Simulation summary

Crystal; Space group; Case; Method; Result; experimental value
Cu4Sc3; I4/mmm; -; PBEsol; "elastic modulus C13 73.71 GPa; elastic modulus C33 115.4 GPa; elastic modulus C44 56.20 GPa; largest atomic spin magnetic moment 0.197 μ_B; isotropic Poisson ratio (VRH) 0.312; polycrystalline longitudinal elastic wave velocity vl 5.008 km/s"; -
FeIn3Ir4; P4/mmm; -; PBEsol; "elastic modulus C13 193.0 GPa; elastic modulus C33 263.4 GPa; elastic modulus C44 95.38 GPa; largest atomic spin magnetic moment 3.204 μ_B; isotropic Poisson ratio (VRH) 0.347; polycrystalline longitudinal elastic wave velocity vl 4.486 km/s"; -
CrMg5Ni2O8; P4/mmm; -; PBEsol; "elastic modulus C13 125.1 GPa; elastic modulus C33 273.3 GPa; elastic modulus C44 98.02 GPa; isotropic Poisson ratio (VRH) 0.275; polycrystalline longitudinal elastic wave velocity vl 7.956 km/s; polycrystalline transverse sound velocity 4.432 km/s"; -
BiGaHf2Pt2; P-4m2; -; PBEsol; "elastic modulus C13 115.0 GPa; elastic modulus C33 214.9 GPa; elastic modulus C44 65.75 GPa; isotropic Poisson ratio (VRH) 0.323; polycrystalline longitudinal elastic wave velocity vl 4.055 km/s; polycrystalline transverse sound velocity 2.075 km/s"; -
Co4GeMn2Si; P4/mmm; -; HSE06; "elastic modulus C13 124.3 GPa; elastic modulus C33 272.8 GPa; elastic modulus C44 129.6 GPa; largest atomic spin magnetic moment 3.609 μ_B; isotropic Poisson ratio (VRH) 0.253; polycrystalline longitudinal elastic wave velocity vl 6.163 km/s"; -
Ni7Pd2; P-62m; -; PBEsol; "elastic modulus C13 124.5 GPa; elastic modulus C33 366.8 GPa; elastic modulus C44 20.69 GPa; largest atomic spin magnetic moment 0.782 μ_B; isotropic Poisson ratio (VRH) 0.414; polycrystalline longitudinal elastic wave velocity vl 5.135 km/s"; -
CdHgMgS3; P3m1; -; PBEsol; "elastic modulus C13 42.13 GPa; elastic modulus C33 91.58 GPa; elastic modulus C44 14.60 GPa; isotropic Poisson ratio (VRH) 0.370; polycrystalline longitudinal elastic wave velocity vl 4.078 km/s; polycrystalline transverse sound velocity 1.850 km/s"; -
CMn2Si2Zr2; I4/mmm; -; PBEsol; "elastic modulus C13 72.53 GPa; elastic modulus C33 391.4 GPa; elastic modulus C44 84.71 GPa; largest atomic spin magnetic moment 0.779 μ_B; isotropic Poisson ratio (VRH) 0.244; polycrystalline longitudinal elastic wave velocity vl 7.468 km/s"; -
PbLiSeF; P4/nmm; -; LDA; "elastic modulus C13 45.16 GPa; elastic modulus C33 70.98 GPa; elastic modulus C44 31.91 GPa; isotropic Poisson ratio (VRH) 0.298; polycrystalline longitudinal elastic wave velocity vl 3.704 km/s; polycrystalline transverse sound velocity 1.985 km/s"; -
Ba2CaSe3; P-3m1; -; r2SCAN; "elastic modulus C13 29.90 GPa; elastic modulus C33 70.72 GPa; elastic modulus C44 32.88 GPa; isotropic Poisson ratio (VRH) 0.252; polycrystalline longitudinal elastic wave velocity vl 4.052 km/s; polycrystalline transverse sound velocity 2.332 km/s"; -
PtAg3; I4/mmm; on the lattice of PtZn3; HSE06; "elastic modulus C13 243.0 GPa; elastic modulus C33 346.6 GPa; elastic modulus C44 97.13 GPa; isotropic Poisson ratio (VRH) 0.400"; -
TiMnPd6; P4/mmm; at 10 GPa; PBEsol; "elastic modulus C13 206.5 GPa; elastic modulus C33 316.4 GPa; elastic modulus C44 137.5 GPa; largest atomic spin magnetic moment 3.843 μ_B; isotropic Poisson ratio (VRH) 0.326; polycrystalline longitudinal elastic wave velocity vl 5.752 km/s"; -
Al3CoNi2; P3m1; -; r2SCAN; "elastic modulus C13 72.25 GPa; elastic modulus C33 323.1 GPa; elastic modulus C44 68.46 GPa; largest atomic spin magnetic moment 1.707 μ_B; isotropic Poisson ratio (VRH) 0.291; polycrystalline longitudinal elastic wave velocity vl 6.385 km/s"; -
HfMn2Zn3; P4/mmm; on the lattice of HfTi2Zn3; PBEsol; "elastic modulus C13 67.07 GPa; elastic modulus C33 99.25 GPa; elastic modulus C44 78.50 GPa; largest atomic spin magnetic moment 3.394 μ_B; isotropic Poisson ratio (VRH) 0.288"; -
Co2Cu3; R-3m; -; r2SCAN; "elastic modulus C13 103.1 GPa; elastic modulus C33 321.3 GPa; elastic modulus C44 58.04 GPa; largest atomic spin magnetic moment 1.892 μ_B; isotropic Poisson ratio (VRH) 0.326; polycrystalline longitudinal elastic wave velocity vl 5.495 km/s"; -
SSe2Y2; R3m; -; rev-vdW-DF2; "elastic modulus C13 13.47 GPa; elastic modulus C33 36.88 GPa; elastic modulus C44 7.65 GPa; isotropic Poisson ratio (VRH) 0.279"; -
CuIr; I4_1/amd; -; HSE06; "elastic modulus C13 219.1 GPa; elastic modulus C33 363.3 GPa; elastic modulus C44 133.5 GPa; isotropic Poisson ratio (VRH) 0.345; polycrystalline longitudinal elastic wave velocity vl 4.742 km/s; polycrystalline transverse sound velocity 2.307 km/s"; -
AuFPbSe; P4/nmm; on the lattice of AgPbSeF; r2SCAN; "elastic modulus C13 54.99 GPa; elastic modulus C33 72.33 GPa; elastic modulus C44 21.07 GPa; isotropic Poisson ratio (VRH) 0.360; polycrystalline longitudinal elastic wave velocity vl 3.004 km/s; polycrystalline transverse sound velocity 1.404 km/s"; -
CuScSe2; P3m1; -; r2SCAN; "elastic modulus C13 48.96 GPa; elastic modulus C33 120.7 GPa; elastic modulus C44 26.04 GPa; isotropic Poisson ratio (VRH) 0.315; polycrystalline longitudinal elastic wave velocity vl 4.720 km/s; polycrystalline transverse sound velocity 2.454 km/s"; -
Cd3HgSe4; R3m; -; r2SCAN; "elastic modulus C13 36.43 GPa; elastic modulus C33 80.10 GPa; elastic modulus C44 12.81 GPa; isotropic Poisson ratio (VRH) 0.368; polycrystalline longitudinal elastic wave velocity vl 3.409 km/s; polycrystalline transverse sound velocity 1.558 km/s"; -
Li3S3TaTe; R3m; -; PBEsol; "elastic modulus C13 8.56 GPa; elastic modulus C33 14.25 GPa; elastic modulus C44 9.84 GPa; isotropic Poisson ratio (VRH) 0.271; polycrystalline longitudinal elastic wave velocity vl 2.482 km/s; polycrystalline transverse sound velocity 1.390 km/s"; -
GaN; P42/mnm; -; PBEsol; "elastic modulus C13 116.0 GPa; elastic modulus C33 368.9 GPa; elastic modulus C44 85.69 GPa; isotropic Poisson ratio (VRH) 0.284; calculated Vickers hardness (empirical relation) 13.35 GPa; polycrystalline longitudinal elastic wave velocity vl 7.088 km/s"; "GaN (P63mc): Poisson's ratio = 0.18 (single crystal, 298 K), longitudinal speed of sound = 7.799 km/s (single crystal, average of measured single-crystal elastic constants); GaN (wurtzite, P63mc): microindentation hardness = 10.2 GPa"
F2HIn; P6_3/mmc; -; PBEsol; "elastic modulus C13 23.93 GPa; elastic modulus C33 32.83 GPa; elastic modulus C44 2.37 GPa; polycrystalline longitudinal elastic wave velocity vl 2.849 km/s"; -
SbSc2Se; R-3m; on the lattice of Sc2SbTe; PBEsol; "elastic modulus C13 30.91 GPa; elastic modulus C33 87.31 GPa; elastic modulus C44 41.12 GPa; isotropic Poisson ratio (VRH) 0.212; polycrystalline longitudinal elastic wave velocity vl 4.361 km/s; polycrystalline transverse sound velocity 2.637 km/s"; -